Simulation summary

At the LAK level, manganese sulphate (space group Cmcm) shows a unit-cell edge length a of 5.287 Å, a b of 8.087 Å and a c of 6.836 Å. When it is measured, a = 5.267, b = 8.046, c = 6.848 Å (diffraction, on the paper's own axes).
At the DFT-PBEsol level, calcium magnesium silicide (space group Pnma) shows a formation energy from the elements of -0.5 eV per atom.
At the BEEF-vdW level, 1T-titanium(IV) selenide shows an effective isotropic shear modulus μ of 13.8 GPa, an isotropic Young's modulus of 32.9 GPa, a Poisson coefficient ν in the isotropic approximation of 0.190, an elastic stiffness coefficient c$_{11}$ of 92.1 GPa, an elastic stiffness coefficient c$_{12}$ of 18.1 GPa and an elastic stiffness coefficient c$_{13}$ of 2.0 GPa. Experimentally, it has a C11 of 120 GPa and a C12 of 42 GPa.
At the MS2 level, zirconium triselenide (space group P2$_{1}$/m) shows a formation energy from the elements of -1.2 eV per atom.
According to optB88-vdW, Eu1 Li1 P1 Se4 (space group Ama2) has a cell volume per atom of 25 Å3/atom.
According to PBE+D3, GdFeO3 (space group Pnma) has a formation energy from the elements of -2.4 eV per atom. Measurements on it find a formation enthalpy of -1360 kJ/mol (298.15 K, solid-state electrochemical cells and DSC).
According to DFT-HSE06, 3R-ZrCl2 (space group R3m) has a cell volume per atom of 25 Å3/atom. As measured, ZrCl2 (R3m) has a volume of 21.33 Å³/atom (diffraction).
According to DFT-PBEsol, NiO (space group Fm-3m) has a top Γ-point phonon frequency ν$_{max}$ with the long-range dipole-dipole (LO-TO) correction of 426 cm⁻¹ and an ω$_{LO}$(q → 0) of 426 cm⁻¹. Experiment gives it a zone-centre LO phonon of 580 cm⁻¹ (298 K, green NiO, infrared).
At the G0W0@r2SCAN, plus r2SCAN's shift by spin-orbit coupling level, As1 K3 S11 Ta2 (space group Cc) (at the r2SCAN geometry) shows a calculated min. direct gap of 3.38 eV. As measured, As1 K3 S11 Ta2 (Cc) has an optical gap of 2.21 eV (powder, electronic absorption spectroscopy).
At the vdW-DF-cx level, GdAl2 (space group Fd-3m) shows a K$_{0}$ of 80 GPa. Measurements on GdAl2 (Fd-3m) find a bulk modulus of 75.3 GPa.
According to MS2, weissbergite (TlSbS2) (space group P-1) has a cell volume per atom of 27 Å3/atom. In experiments on it, the volume is 26.66 Å³/atom (diffraction).
At the rVV10 level, fluorite-type praseodymium dihydride shows a cell volume per atom of 15 Å3/atom. Measurements on it find a volume of 13.99 Å³/atom (diffraction).